{"formula": "antiperovskite Mn3SnN", "sg": "Pm-3m", "xc": "r2SCAN, from the Fermi surface", "mean plasma frequency [eV]": 2.74}
{"formula": "Sn1 Te1 Zr1", "sg": "P4/nmm", "case": "wavelength: 633, thickness: 10", "xc": "r2SCAN+rVV10", "minimum principal-axis plasma energy ħω_p,min [eV]": 0.84, "spectral reflectance at 633 nm [%]": 48, "−ε1/ε2 at 633 nm": 0.00, "L* colour parameter": 75, "a*": 1, "b*": 0.00}
{"formula": "Na4WO5", "sg": "P-1", "xc": "r²SCAN", "formation energy from the elements [eV atom⁻¹]": -2.2}
{"formula": "ScIrS", "sg": "F-43m", "xc": "r²SCAN", "magnetization M [μB/atom]": 0.0}
{"formula": "B8 Li1 Lu1 Ni2", "sg": "Amm2", "xc": "r²SCAN", "mass density [g cm⁻³]": 6.07, "crystal binding energy relative to isolated atoms [eV atom⁻¹]": 5.75, "electronic density of states at the Fermi level N(EF) [per eV per atom]": 0.281}
{"formula": "Pb1 S17 Sn2 Zn17", "sg": "P3m1", "xc": "r²SCAN", "mass density [g cm⁻³]": 4.55, "decomposition energy ΔEd (compound minus competing phases) [meV per atom]": 32, "crystal binding energy relative to isolated atoms [eV atom⁻¹]": 3.16, "electronic density of states at the Fermi level N(EF) [per eV per atom]": 0.03}
{"formula": "Sr3As10P4", "sg": "P21/c", "xc": "r2SCAN+rVV10", "formation energy from the elements [eV atom⁻¹]": -0.5}
{"formula": "zinc-blende boron monophosphide", "sg": "F-43m", "xc": "r²SCAN", "mean atomic volume [Å³/atom]": 12, "experiment": "volume = 11.77 Å³/atom (diffraction)"}
{"formula": "Be1 Ge2 Y2", "sg": "P4/mbm", "xc": "PBEsol", "logarithmically averaged phonon energy ħω_log [meV]": 18.6, "London magnetic penetration depth of the defect-free crystal [nm]": 83, "ξ0 (clean limit) [nm]": 3196, "λ⟨ω²⟩ [meV²]": 181}
{"formula": "Sc3Hf2Se6", "sg": "C2/m", "xc": "r2SCAN+rVV10", "width of the hyperbolic energy window [eV]": 0.00, "chroma": 36, "L* colour parameter": 61, "a*": 19, "b*": 30, "minimum principal-axis plasma energy ħω_p,min [eV]": 2.41}
{"formula": "Ge2 I2 Te1", "sg": "R3m", "xc": "r2SCAN+rVV10", "static dielectric constant κ": 45}
{"formula": "ZrSiTe", "sg": "P4/nmm", "xc": "rev-vdW-DF2", "mean atomic volume [Å³/atom]": 22, "experiment": "volume = 21.66 Å³/atom (295 K, diffraction)"}
{"formula": "ilmenite-type calcium metastannate", "xc": "HSE06", "formation energy from the elements [eV atom⁻¹]": -2.3}
{"formula": "indium orthoarsenate", "sg": "Cmcm", "xc": "PBE", "mean atomic volume [Å³/atom]": 14}
{"formula": "Ba3 Hg10 In1", "sg": "Immm", "xc": "r2SCAN+rVV10", "mass density [g cm⁻³]": 10.81, "decomposition energy ΔEd (compound minus competing phases) [meV per atom]": -3, "crystal binding energy relative to isolated atoms [eV atom⁻¹]": 1.67, "electronic density of states at the Fermi level N(EF) [per eV per atom]": 0.44}
{"formula": "Ir1 Sb3 Zr12", "sg": "P1", "xc": "r²SCAN", "mass density [g cm⁻³]": 7.56, "decomposition energy ΔEd (compound minus competing phases) [meV per atom]": 36, "crystal binding energy relative to isolated atoms [eV atom⁻¹]": 5.74, "electronic density of states at the Fermi level N(EF) [per eV per atom]": 0.91}
{"formula": "Ca1 Fe1 Li1 N2", "sg": "C2/m", "xc": "r²SCAN", "electron DOS mass [m0]": 6.95, "minimum directional electron effective mass [m0]": 0.97, "heaviest principal electron mass [m0]": 6.60, "energy separation to the next conduction band at the CBM [eV]": 0.16, "hole density-of-states effective mass [m0]": 5.41, "minimum eigenvalue of the hole effective-mass tensor [m0]": 1.00}
{"formula": "Li2 P2 Ti1", "sg": "P-3m1", "xc": "r²SCAN", "mass density [g cm⁻³]": 2.66, "crystal binding energy relative to isolated atoms [eV atom⁻¹]": 3.82, "electronic density of states at the Fermi level N(EF) [per eV per atom]": 0.148}
{"formula": "Hf3 Mg1 N4", "sg": "Pm-3m", "xc": "r²SCAN", "minimum principal-axis plasma energy ħω_p,min [eV]": 6.70, "integrated solar absorptance A_sol of an optically flat surface [%]": 31, "−ε1/ε2 at 633 nm": 0.93, "spectral reflectance at 633 nm [%]": 52, "polarised reflectance contrast ΔR at 633 nm [points]": 0, "principal plasma energy ratio ħω_p,mid/ħω_p,max": 1}
{"formula": "potassium tribromide", "sg": "Pnma", "xc": "r²SCAN", "magnetization M [μB/atom]": 0.0}
{"formula": "BaPtAs", "sg": "P-6m2", "xc": "r2SCAN+rVV10", "calculated band gap [eV]": 0.0}
{"formula": "Mo1 P1 Zr1", "sg": "P-62m", "xc": "r2SCAN, quasi-harmonic to first order", "average linear CTE at room temperature (r2SCAN) [ppm/°C]": 6.8, "average linear thermal expansion coefficient from 300 to 1000 K calculated with r2SCAN [ppm/°C]": 7.4, "average Grüneisen parameter at room temperature (r2SCAN)": 1.77}
{"formula": "I12 Li2 Mn1 Zr2", "sg": "P-31m", "xc": "r2SCAN+rVV10", "mean atomic volume [Å³/atom]": 36}
{"formula": "Li2CdZnF6", "sg": "R-3", "xc": "r²SCAN", "formation energy from the elements [eV atom⁻¹]": -2.7}
{"formula": "H1 Hg1 O5 V1 Zn1", "sg": "Pnma", "xc": "r2SCAN+rVV10", "magnetization M [μB/atom]": 0.0}
{"formula": "NaSnBr3", "sg": "P31c", "xc": "r2SCAN+rVV10", "static dielectric constant κ": 37}
{"formula": "I2 Mg1 Sb2", "sg": "R-3m", "xc": "r2SCAN+rVV10", "mass density [g cm⁻³]": 4.88, "decomposition energy ΔEd (compound minus competing phases) [meV per atom]": 41, "crystal binding energy relative to isolated atoms [eV atom⁻¹]": 2.76}
{"formula": "HgCd2", "sg": "I4/mmm", "xc": "r²SCAN", "mass density [g cm⁻³]": 10.32, "decomposition energy ΔEd (compound minus competing phases) [meV per atom]": -2, "crystal binding energy relative to isolated atoms [eV atom⁻¹]": 0.87, "electronic density of states at the Fermi level N(EF) [per eV per atom]": 0.28}
{"formula": "K1 O2 Sb1", "sg": "C2/c", "xc": "G₀W₀@r2SCAN", "min. Eg^dir (G0W0, r2SCAN start) [eV]": 3.78, "ΔEg (direct minus fundamental, G0W0 from r²SCAN) [eV]": 0.00}
{"formula": "Mg1 Na2 S4 Sn1", "sg": "P2/m", "xc": "the Wannier-Mott model (on r2SCAN's masses and permittivity)", "exciton binding energy in the hydrogenic Wannier model [eV]": 0.104, "Wannier-Mott exciton radius [Å]": 13.4}
{"formula": "Ge1 O5 Pb1 Ti1", "sg": "P1", "xc": "r²SCAN", "magnetization M [μB/atom]": 0.0}
{"formula": "Ir1 Zr3", "sg": "I-42m", "xc": "r2SCAN, from the Fermi surface", "mean plasma frequency [eV]": 2.03}